Compound & Symmetry & System & Theory & Remark & Result & measured \\
\hline
wurtzite MgSe & P63mc & -1.2% biaxial strain in the (10-10) plane & DFT (r2SCAN) & - & lattice parameter c 6.724 Å; crystallographic density D$_x$ 3.314 g/cm³; average nearest-neighbor distance 2.560 Å; min. Se–1NN distance 2.560 Å; distance from Se to its farthest first-shell neighbor 2.567 Å; ε$_⊥$ (normal to the (10$\bar{1}$0) plane) 1.227 % & unstrained MgSe (hexagonal, P63mc): a = 4.145, c = 6.723 Å; unstrained MgSe (phase not stated): density 4.21 g/cm³ \\
BaIrGe & No. 129 & biaxially strained by +3% in the (001) plane, cell otherwise fixed & DFT (PBEsol) & - & average nearest-neighbor distance 2.786 Å; min. Ge–1NN distance 2.502 Å; distance from Ge to its farthest first-shell neighbor 2.502 Å & - \\
Lu$_3$BiSb$_2$O$_6$ & No. 12 & - & hybrid DFT (HSE06) & - & mean atomic volume 17.1 A^3/atom & - \\
GaAl2B2Sb5 & R3m & -1% uniaxial strain along [0001] & AM05 & - & mean atomic volume 24.4 A^3/atom & - \\
Ca3AsIBr2 & P4/mmm & - & SevenNet-0 (machine-learned potential) & - & compression modulus 37 GPa & - \\
Ba3SiO & Imma & - & DFT (PBEsol) & - & mean atomic volume 29.5 A^3/atom & - \\
LiO & No. 12 & - & HSE06+BSE & - & binding energy of the first direct exciton 2.819 eV; excitation energy of the lowest-lying bright excitonic state 4.244 eV & - \\
VWCN & Pm & - & DFT (PBEsol) & - & ⟨d⟩ from the V site to its 6 NNs 2.108 Å & - \\
Cu$_2$HgSiS$_4$ & No. 7 & applied [001]–[010] shear of +4.5% & DFT (r2SCAN) & - & E$_{strained}$ − E$_{unstrained}$ 3.328 meV/atom; σ$_{shear}$ 1.228 GPa & - \\
Ca$_2$Rh$_3$Ni & No. 166 & - & r2SCAN+rVV10 & - & formation energy per atom -0.38 eV/atom & - \\
rhombohedral MoS$_2$ & - & uniaxial ε_[1$\bar{1}$00] = +2%, ε$_⊥$ = 0 & HSE06+D3 & without LO-TO splitting & highest phonon wavenumber at q = 0 (without LO–TO splitting) 490 cm⁻¹ & unstrained MoS2 (P63/mmc): highest zone-centre phonon 470 cm⁻¹ (300 K, infrared reflectivity) \\
LaScPt$_2$Zn & No. 119 & -1.5% (001) biaxial strain & hybrid DFT (HSE06) & - & calculated VBM–CBM gap 0.00 eV & - \\